Computed values

## CuGeP2 in I-42d, +1% biaxial strain in the (001) plane
LDA results
mean atomic volume: 18.1 Å3/atom

## K2GeH6 in Fm-3m
HSE results
mean atomic volume: 13.8 Å3/atom

## CdZrZnSn in Pmmm
r²SCAN results
mean atomic volume: 19.8 Å3/atom

## RbAlPH in P6_3mc, -1.5% biaxial strain in the (0001) plane
r²SCAN results
mean atomic volume: 21.3 Å3/atom

## CuAu-type NiPt
LDA results
remark: doubtful
mean atomic volume: 12.4 Å3/atom

## ordered AlP0.4As0.2Sb0.4 in R3m, -1% biaxial strain in the (0001) plane
GGA-PBEsol results
mean atomic volume: 23.9 Å3/atom

## MgNbPt2 in P4/mmm
PET-OMAD-S (machine-learned potential) results
mean atomic volume: 15.7 Å3/atom

## Ba2NaO3 in Immm
GGA-PBEsol results
mean atomic volume: 18.0 Å3/atom

## cristobalite-type BAsO4, +1.2% biaxial strain in the (110) plane
LDA results
mean atomic volume: 10.9 Å3/atom
experimental value: unstrained BAsO4 (I-4): volume 11.26 Å³/atom (diffraction)

## TaNbInC in P-3m1
r²SCAN results
mean atomic volume: 15.7 Å3/atom

## In2GaN3 in P3m1
HSE results
mean atomic volume: 14.1 Å3/atom

## Cd4SnSe5 in I4/mmm, +2% uniaxial strain along [110]
PET-MAD-S 1.6 (machine-learned potential) results
mean atomic volume: 24.0 Å3/atom